{"formula": "GeSiO4", "sg": "C2221", "case": "-1% uniaxial strain along [001]", "xc": "PBE", "m_h* (harmonic average over directions) [m0]": 2.598}
{"formula": "WC-type niobium nitride", "case": "+2.25% shear strain between [0001] and [1-100]", "xc": "PBE", "DOS within ~0.2 eV of E_F [states/eV per atom]": 0.114, "energy difference ΔE with respect to the unstrained lattice [meV atom⁻¹]": 3.708, "shear stress σ_s [GPa]": 4.816}
{"formula": "ZrMoS₄", "case": "2D form, +0.5% biaxial strain in its plane", "xc": "PBEsol", "average nearest-neighbor distance ⟨d_NN⟩ [Å]": 2.440, "height difference Δz between the highest and lowest atoms [Å]": 3.171, "d_min(Zr–first shell) [Å]": 2.517, "first-shell Zr bond distance (max.) [Å]": 2.600}
{"formula": "Mo₂SeTe₃", "case": "2D form, +1% uniaxial strain along a shortest lattice vector, other dimensions held", "xc": "HSE06", "calculated minimum direct band gap [eV]": 1.597}
{"formula": "triclinic Mn₄Al₁₁", "case": "+3.6% biaxial strain in the (100) plane", "xc": "r2SCAN", "net magnetic moment μ [μB per atom]": 0.56}
{"formula": "LaPt₂GeSn", "sg": "Pmm2", "case": "+3% uniaxial strain along [001]", "xc": "PBEsol", "volume per atom [A^3/atom]": 20.7}
{"formula": "Zr4Co7Ge6", "sg": "Im-3m", "xc": "LDA", "DOS within ~0.4 eV of E_F [states/eV per atom]": 0.545}
{"formula": "Hf₃VCN₃", "sg": "Amm2", "case": "spins alternating (100) planes", "xc": "optB88-vdW", "DOS within ~0.4 eV of E_F [states/eV per atom]": 0.395, "maximum site-projected spin moment [μ_B]": 0.599}
{"formula": "LiNiOS", "sg": "R3m", "case": "at 8 GPa", "xc": "RPBE", "volume per atom [A^3/atom]": 10.9}
{"formula": "V2Re3CoGa2", "sg": "R3m", "xc": "revTPSS", "remark": "doubtful: it includes the strain energy of another functional's geometry", "E_form [eV atom⁻¹]": -0.14}
{"formula": "TaMoTe4", "case": "sheet", "xc": "PBEsol", "DOS within ~0.2 eV of E_F [states/eV per atom]": 0.737}
{"formula": "B₄NPSb₂", "sg": "R3m", "case": "at 1 GPa", "xc": "r2SCAN", "DOS within ~0.2 eV of E_F [states/eV per atom]": 0.053}
{"formula": "Sn₂BiTaO₆", "sg": "Pmm2", "xc": "PBE", "m_h* (harmonic average over directions) [m0]": 1.363}
{"formula": "LiGaS2", "sg": "R3m", "xc": "mBJ", "calculated minimum direct band gap [eV]": 2.797, "expt.": "LiGaS2 (Pna21): optical gap = 4.02 eV (at 80 K, from a Tauc plot of absorption, on a single crystal)"}
{"formula": "Zr3HfTi4Si8", "sg": "Pmm2", "xc": "MACE-MPA-0 (machine-learned potential)", "lowest optical-branch frequency at the BZ center (negative for an imaginary mode) [cm⁻¹]": -49.04}
{"formula": "ScInO3", "sg": "R-3", "xc": "GW (G0W0 from PBE)", "calculated band gap [eV]": 4.68}
{"formula": "PdFe₂", "sg": "Fmmm", "xc": "AM05", "volume per atom [A^3/atom]": 12.6}
{"formula": "InSbSe₃", "sg": "R3m", "case": "-1.5% biaxial strain in the (0001) plane", "xc": "LDA", "energy difference ΔE with respect to the unstrained lattice [meV atom⁻¹]": 3.551, "mean biaxial stress (tension positive) [GPa]": -1.530}
{"formula": "YSc₂InN₄", "sg": "Pmm2", "case": "+2.4% biaxial strain in the (001) plane", "xc": "GW (G0W0 from PBE)", "calculated band gap [eV]": 1.40}
{"formula": "antimony telluride", "sg": "R-3m", "xc": "LDA", "volume per atom [A^3/atom]": 31.0, "expt.": "volume = 31.97 Å³/atom (302 K, diffraction)"}
{"formula": "alpha-SnO", "sg": "P4/nmm", "case": "+1.2% biaxial strain in the (001) plane", "xc": "PBE+D3(BJ)", "calculated band gap [eV]": 0.16, "expt.": "unstrained SnO (P4/nmm): band gap = 0.7 eV (indirect, optical absorption)"}
{"formula": "mercurous chloride", "sg": "I4/mmm", "xc": "HSE06", "calculated band gap [eV]": 3.32, "expt.": "band gap = 3.5 eV"}
{"formula": "cubic perovskite cesium calcium bromide", "xc": "TASK", "m_e* [m0]": 0.82}
{"formula": "YSc₂AlN₄", "sg": "P2/m", "xc": "PBE", "a-axis lattice constant [Å]": 5.562, "cell length b [Å]": 3.207, "unit-cell edge length c [Å]": 5.601, "density ρ [g/cm3]": 4.632, "average nearest-neighbor distance ⟨d_NN⟩ [Å]": 2.229, "angle β between the conventional lattice vectors a and c [deg]": 110.0}